Calculated properties

According to r2SCAN+rVV10, MgSnAsP (I212121) (remark: without LO-TO splitting) has a top optical phonon of 344 cm-1.

According to r2SCAN, CuNb(PO4)2 (P2_1/m, No. 11) (remark: without LO-TO splitting) has a top optical phonon of 1264 cm-1.

Measurements on BeSe (F-43m) find a highest zone-centre phonon of 501 cm⁻¹ (film, Raman scattering). At the r2SCAN level, B8 beryllium selenide (remark: has imaginary modes; without LO-TO splitting) shows a top optical phonon of 514 cm-1.

At the r2SCAN level, Sr2La2O5 (Cmce, No. 64) (remark: without LO-TO splitting) shows a top optical phonon of 516 cm-1.

At the r2SCAN level, Ba2Ag2SeSF2 (P4mm, No. 99) (remark: without LO-TO splitting) shows a top optical phonon of 283 cm-1.

According to r2SCAN+rVV10, K2AuAsS4 (P2_1/m, No. 11) (remark: without LO-TO splitting) has a top optical phonon of 450 cm-1.

According to r2SCAN, Ca2HoTaO6 (P2_1/c, No. 14) (remark: without LO-TO splitting) has a top optical phonon of 794 cm-1.

According to r2SCAN, Sr3W2N6 (I4/mmm, No. 139) (remark: has imaginary modes; without LO-TO splitting) has a top optical phonon of 901 cm-1.

At the r2SCAN+rVV10 level, Zr2SeS3 (C2/m) (remark: without LO-TO splitting) shows a top optical phonon of 329 cm-1.

According to r2SCAN, ErZnAsO (P4/nmm, No. 129) (remark: without LO-TO splitting) has a top optical phonon of 526 cm-1.

At the r2SCAN level, Y3In5O12 (Ia-3d) (remark: without LO-TO splitting) shows a top optical phonon of 686 cm-1.

According to r2SCAN+U, MgTaMoO6 (P4_2nm, No. 102) (remark: without LO-TO splitting) has a top optical phonon of 866 cm-1.